First-principles data

monoclinic Li2ScZrSb8O15N in C2 by HSE06 → calculated Eg 3.10 eV
Mg2GeS4 in Fd-3m by G0W0 with spin-orbit coupling → calculated Eg 1.83 eV
rhombohedral As2Te2O9 in R-3c by HSE06 → calculated Eg 3.63 eV
K2CuNpO6 in I4/m by r2SCAN+U → calculated Eg 0.64 eV
tetragonal ZnAl2SiAs4 in I-42m by HSE06 → calculated Eg 1.94 eV
Ga2Te5 in Cmc21 by r2SCAN+rVV10 → calculated Eg 0.95 eV; vs measured: Ga2Te5 (I4/m): smallest direct gap = 1.36 eV (film, optical absorption corrected for scattering)
rhombohedral HgGa2Te2 in R-3m by r2SCAN+D4 → calculated Eg 0.09 eV
monoclinic K3Pb5ThF17 in Pm by HSE06 → calculated Eg 5.56 eV
tetragonal ZnIn2SiAs4 in I-4 by HSE06 → calculated Eg 1.03 eV
Li2GaGeO3N in Ama2 by HSE06 → calculated Eg 4.50 eV
monoclinic SmAcBe2O5 in Cc by HSE06 (remark: 4f levels left out) → calculated Eg 5.92 eV
Cu2InAlSe4 in I-4 by DD-RSH-CAM with spin-orbit coupling → calculated Eg 1.93 eV